Crystal & Space group & System & Functional & Remark & Result & expt. \\
\hline
restructured bare (001) surface of monoclinic HfO$_{2}$ following uptake of 11.4 HCl per nm² & - & 1.05 nm² cell & HSE06//r²SCAN+rVV10 & a rebuilt layer, which a real surface needn't reach & highest occupied state of the slab's upper half relative to the vacuum level -8.86 eV; lowest unoccupied state in the upper half of the slab, referenced to the vacuum level -3.25 eV & - \\
AlN(10$\bar{1}$0) surface passivated with one fluorine atom on every top-layer aluminum and one hydrogen atom on every top-layer nitrogen & - & etch step *AlF + *NH + HF(g) → *AlF-F + *NH-H (HF splitting its H-F bond over AlF and NH), 0.93 nm² cell & r²SCAN+rVV10 & - & Δμ$_{z}$ per cell (surface with adsorbed products − initial surface, z pointing out of the surface) -0.12 e Å & - \\
zincblende InP & - & Sb substitutional on In & DD-RSH-CAM & - & nearest-neighbor Sb-P distance (charge state +1) 2.56 Å; magnitude of the Sb displacement from its lattice site for defect charge +1 0.09 Å; nearest-neighbor Sb-P distance (charge state 0) 2.59 Å; magnitude of the Sb displacement from its lattice site for defect charge 0 0.42 Å & - \\
the gas-phase reaction Ru(CH2CHCH2)2(cod) → Ru(CH2CHCH2)(cod) + CH2CHCH2 & - & cod: 1,5-cyclooctadiene & rev-vdW-DF2//PBE0-D3(BJ) & not checked against measurements & reaction enthalpy Δ$_{r}$H at T = 298 K 254.5 kJ/mol & - \\
CCHCHCCHC* dissociation into CCHCHC* and CHC* on I-precovered Rh(111) (3.0 I/nm²) & - & 1.01 nm² cell & harmonic transition-state theory on optB88-vdW//rev-vdW-DF2 & the same calculation in rev-vdW-DF2 missed its lab check on clean surfaces' barriers & log10 of the rate constant of the forward reaction in s⁻¹ at 200 °C -3.8; log10 of the rate constant of the forward reaction in s⁻¹ at 300 °C -0.8; log10 of the rate constant of the forward reaction in s⁻¹ at 400 °C 1.3; 300 °C reverse rate constant per site at unit coverages, log10(k/s⁻¹) 0.8 & - \\
amorphous Ta2O5 with 4.7 OH per nm² & - & reaction MoCl5 → MoCl4* + Cl* at a full inhibitor layer of (dimethylamino)trimethylsilane (bound by SiMe3(NMe2) + H* → SiC3H9* + C2H7N; 3.9 per nm²), 1.27 nm² cell, gas at 10 Pa & transition-state theory on optB88-vdW//r²SCAN+rVV10 & not checked against measurements; from a constrained structure, not a true saddle; includes a rearrangement of the surface; one patch of a glass that a learned potential made; the final products' energy is unknown; the slab has a lower form; with estimated vibrations & log₁₀ of the net reaction rate per surface site (s⁻¹) at 250 °C, side reactions ignored -26.4; log₁₀ of the net reaction rate per surface site (s⁻¹) at 400 °C, side reactions ignored -20.5; log₁₀ of the net reaction rate per surface site (s⁻¹) at 550 °C, side reactions ignored -16.8 & - \\
CHF$_{3}$ on mixed F/NH-terminated β-Si$_{3}$N$_{4}$(0001), 6.0 F and 6.0 NH per nm² & - & coverage 0.67 per nm², intact & r²SCAN+rVV10 & - & nearest nonbonded approach of adsorbate C to surface F 2.93 Å; largest-magnitude change in C-H bond length on adsorption (signed) -0.003 Å; largest-magnitude change in C-F bond length on adsorption (signed) 0.003 Å & - \\
bare TiN(100) & - & reaction Mo(NtBu)2(NMe2)2 → Mo(NtBu)2(NMe2)* + NMe2* (Mo(NtBu)2(NMe2)2 = bis(tert-butylimido)bis(dimethylamido)molybdenum) at a full inhibitor layer of acetic acid (bound by AcOH → C2H3O2* + ½ H2; 5.6 per nm²), 1.78 nm² cell & rev-vdW-DF2//r²SCAN+rVV10 & not checked against measurements; a higher saddle may lie on the way; a surface atom is drawn up, over an unknown barrier; from a constrained structure, not a true saddle; its electronic state is in doubt; the inhibitors move aside, over an unknown barrier & surface reaction barrier starting from the adsorbed state 3.79 eV & - \\
gaseous NBr⁻ & - & quartet, in loosely held pieces, anion of: nitrogen monobromide & r²SCAN-D4//ωB97X-D3(BJ) & - & E$_{elec}$(S = 1/2) − E$_{elec}$(S = 3/2) 0.38 eV & - \\
HCOOH* → HCOO* + H* on Mo(110) precovered with 5.3 Cl/nm² & - & 1.12 nm² cell & harmonic transition-state theory on optB88-vdW//rev-vdW-DF2 & the same calculation in rev-vdW-DF2 missed its lab check on clean surfaces' barriers; the layer rearranges into a higher form than its reference, and a lower one may exist; the barrier may be too high, as the path starts above the reactants' lowest state & log10 of the rate constant of the forward reaction in s⁻¹ at 200 °C 9.6; log10 of the rate constant of the forward reaction in s⁻¹ at 300 °C 10.4; log10 of the rate constant of the forward reaction in s⁻¹ at 400 °C 11.0; 300 °C reverse rate constant per site at unit coverages, log10(k/s⁻¹) -1.9 & - \\
gas-phase reaction MoOF4 + SiF(OSiH3)3 → Mo(OSi(OSiH3)3)F5 & - & second reactant: a molecular model of a fluoride; surface modeled: silica & ωB97M-V//ωB97X-D3(BJ) (ωB97X-V for some structures) & not checked against measurements & enthalpy of the singlet transition state relative to the separated reactants at 298 K 117.4 kJ/mol & - \\
p(2×2) asymmetric-dimer model of clean Si(100) & - & one impact of a neutral 5 eV F atom, incident along the normal, on a line that passes 1.79 Å from Si at the top and 0.84 Å from Si 1.4 Å below the top, slab at 0 K, depths below the host's highest atom, negative above it & r²SCAN molecular dynamics & the total energy wasn't well conserved; one trajectory, not a mean & potential energy gained by the system at time 1.2 fs -0.99 eV; potential energy gained by the system at time 9.1 fs -1.57 eV; potential energy gained by the system at time 16.6 fs -2.60 eV; potential energy gained by the system at time 23.6 fs -3.57 eV; potential energy gained by the system at time 30.6 fs -1.54 eV; potential energy gained by the system at time 32.9 fs -0.84 eV & - \\
Mo_Ru at the Σ3 (112)[1$\bar{1}$0] STGB in CsCl-type RuAl & - & substituting on the most open Ru site, one solute atom per 0.87 nm² & r2SCAN meta-GGA & not checked against measurements; the host has moments that may be an artifact & segregation energy relative to a substitutional site in bulk RuAl (negative = favorable segregation) 0.00 eV & - \\
α-cristobalite SiO2(101) with 4.9 OCH3 per nm² & - & reaction SiMe3(NMe2) → SiMe3* + NMe2* (opening one of the surface's Si-O bonds; SiMe3(NMe2) = (dimethylamino)trimethylsilane), 1.63 nm² cell & r²SCAN+rVV10 & - & d$_{TS}$(Si–O) of the bond formed in the reaction 1.75 Å; d$_{TS}$(N–Si) of the bond formed in the reaction 1.79 Å; d$_{TS}$(Si–N) of the bond cleaved in the reaction 2.43 Å; d$_{TS}$(O–Si) of the bond cleaved in the reaction 2.70 Å; TS imaginary frequency (lower bound) 106 cm⁻¹ & - \\
initially clean anatase TiO$_{2}$(101) after adsorption of 5.2 HF/nm² & - & 1.16 nm² cell & RPBE//r²SCAN+rVV10 & - & vacuum level offset between the modified and unmodified surfaces (modified minus unmodified), referenced to the bulk-like region of the slab 0.21 eV & - \\
O vacancy with added H and F near the interface of amorphous Al2O3 on bixbyite In2O3(001) & - & 0.0 Å into the bixbyite In2O3 from interface 1 & HSE06 hybrid DFT & one site in one model & spin-only total magnetic moment of the supercell, charge state 0 0.00 μB & - \\
the gas-phase dissociation WSCl4 → WCl4 + S & - & - & B2GP-PLYP-D3(BJ)//ωB97X-D3(BJ) & not checked against measurements & D_0 4.45 eV & - \\
hexagonal NbB$_{2}$ & - & r2SCAN structure & r²SCAN + spin-orbit coupling & - & ρ₀λ product along a (constant mean free path approximation) 6.15 ×10⁻¹⁶ Ω m²; ρλ along the c axis at constant λ 5.88 ×10⁻¹⁶ Ω m²; ρλ product (constant mean free path, from the direction-averaged conductivity) 6.06 ×10⁻¹⁶ Ω m² & - \\
the gas-phase dissociative electron attachment e⁻ + AlMe2(nPr) → AlMe2⁻ + nPr & - & - & PBE0-D3(BJ)//ωB97X-D3(BJ) & not checked against measurements & thermochemical onset at 0 K 2.37 eV & - \\
clean Ru(0001) surface & - & reaction Ru(dmbd)(CO)3 → C9H9O3Ru* + H* (by C-H scission; Ru(dmbd)(CO)3 = tricarbonyl(2,3-dimethylbutadiene)ruthenium) at a full inhibitor layer of pyridine (bound by pyridine → pyridine*; 2.5 per nm²), 1.57 nm² cell & rev-vdW-DF2//r²SCAN+rVV10 & not checked against measurements & transition-state energy relative to the separated reactants 1.45 eV; surface reaction barrier starting from the adsorbed state 2.06 eV; transition-state destabilization by the inhibitor (positive if raised), inhibited minus uninhibited surface at their respective best sites 4.63 eV; ΔE$_{r}$ for forming the adsorbed products from the non-interacting reactants 0.88 eV & - \\
CaCdGe & P$\bar{6}$2m & r2SCAN structure & LAK & its Fermi surface is small, so slight doping could change this greatly & average Fermi velocity 4.28 ×10⁵ m/s & - \\
AsF$_{5}$(s) & - & molecular crystal, space group P63/mmc, 2 formula units per primitive cell & PBE0-D4//rev-vdW-DF2 & the same calculation in rev-vdW-DF2 missed its lab check on differences between like compounds & energy of sublimation in the static-lattice approximation 38.2 kJ/mol; latent heat of sublimation at 298 K 33.2 kJ/mol; D4 term of the sublimation energy excluding zero-point and thermal effects 35.7 kJ/mol & - \\
fluorosilicate glass (SiOF) with 7 atomic percent fluorine (model composition Si$_{36}$F$_{8}$O$_{68}$) & - & reaction Si-O + H2 → Si-H + H-O of one molecule with one Si-O bond, at one 1.63 Å bond picked for a low product, with the attacked Si bonded to 4 O, and the leaving O to 2 Si at an angle of 123° to the bond & PBE0-D3(BJ) on r²SCAN+rVV10 geometries & the same calculation in r2SCAN+rVV10 missed its lab check on reaction energies; the glass is a bond-switching model & net reaction energy E$_{rxn}$ (reference: molecule in vacuum and empty glass matrix, negative values favorable) 0.68 eV & - \\
gaseous Si(SiH3)F⁺ & - & doublet, cation of: fluoro(silyl)silicon & ωB97X-D3(BJ) & - & q$_{Hirshfeld}$(central Si) 0.70 e; Hirshfeld charge of the silyl group 0.41 e; Hirshfeld partial charge on fluorine -0.11 e; Hirshfeld spin population on the central Si atom 0.62; Hirshfeld spin population (N$_{α}$ − N$_{β}$) of the SiH₃ moiety 0.32; Hirshfeld ρ$_{s}$(F) 0.06 & - \\
Si–Si oxidation reaction between the HO$_{2}$⁻ anion and the Si(SiH$_{3}$)$_{2}$(OH)–SiH$_{3}$ molecular cluster model of silicon in water & - & 1 further explicit water, etchant at 1 mol/L, multistep oxidation & B3LYP-D4/C-PCM & this method missed its lab check; with so few waters the separated reactants lie too high, so the etchant seems too reactive & Gibbs free energy increase at 25 °C between the two points that define the ωB97M-V barrier 33.6 kJ/mol & - \\
amorphous InGaZnO$_{4}$ surface with an OH density of 6.9 nm⁻² & - & reaction [C6H5N]H* + Hf(NMe2)4 → [C6H5N]Hf(NMe2)3* + HNMe2 (Hf(NMe2)4 = tetrakis(dimethylamido)hafnium) at a full inhibitor layer of aniline (bound by aniline + OH* → C6H6N* + H2O; 4.3 per nm²), 1.16 nm² cell, gas at 10 Pa & transition-state theory on rev-vdW-DF2//r²SCAN+rVV10 & not checked against measurements; a higher saddle may lie on the way; from a constrained structure, not a true saddle; one patch of a glass that a learned potential made; the slab has a lower form; with estimated vibrations & log₁₀ of the net reaction rate per surface site (s⁻¹) at 150 °C, side reactions ignored -36.0; log₁₀ of the net reaction rate per surface site (s⁻¹) at 250 °C, side reactions ignored -30.2; log₁₀ of the net reaction rate per surface site (s⁻¹) at 350 °C, side reactions ignored -26.3 & - \\
step CpTiCl3 + AlH(CH$_{3}$)$_{2}$ → CpTiCl2 + AlH(CH$_{3}$)$_{2}$Cl with all species adsorbed on the Al-terminated Al$_{3}$Ti(110) facet & - & - & rev-vdW-DF2 & this method missed its lab check & activation barrier with respect to the separately adsorbed reactants 0.03 eV & - \\
Sc$_{2}$MgGa$_{2}$ & P4/mbm & - & r2SCAN meta-GGA & - & a 7.140 Å; length of lattice vector c 3.902 Å & a = 7.158, c = 3.917 Å (293 K, diffraction) \\
bilayer of PtSSe (S-Pt-Se from the bottom) on H-MoTe2 midway between AbA BaC and AbA CbA stacking & - & sites lettered from the bottom, anions in capitals, strained to a common lattice & optB86b-vdW & not checked against measurements & potential step ΔV (upper minus lower vacuum) 334.7 mV & - \\
5-layer stack of BN in Ab Bc Cb Bc Ab stacking & - & sites lettered from the bottom, anions in capitals & HSE06 on r²SCAN+rVV10 geometries & not checked against measurements & average electrostatic potential at the atoms of layer 2 relative to those of layer 1 (layers numbered from the bottom) 132.4 mV; average electrostatic potential at the atoms of layer 3 relative to those of layer 2 (layers numbered from the bottom) 4.0 mV; average electrostatic potential at the atoms of layer 4 relative to those of layer 3 (layers numbered from the bottom) -4.0 mV; average electrostatic potential at the atoms of layer 5 relative to those of layer 4 (layers numbered from the bottom) -132.4 mV & - \\
the gas-phase dissociative ionization e⁻ + CFClBr2 → CClBr2⁺ + F + 2 e⁻ & - & - & ωB97M-V//ωB97X-D3(BJ) & - & thermochemical onset at 0 K 12.35 eV & - \\
H-covered Ge(001)-2×1 & - & neutral Ga atom on Ge's site, 1.28 nm² cell & HSE06-D3(BJ)//r²SCAN+rVV10 & r2SCAN+rVV10 missed its lab check & segregation energy to the 6th atomic layer from the 9th (negative = energetically favored) 0.02 eV; segregation energy from the ninth atomic layer to the top atomic layer, with that site's H gone to the gas as ½ H2 (negative if favourable) 0.03 eV & - \\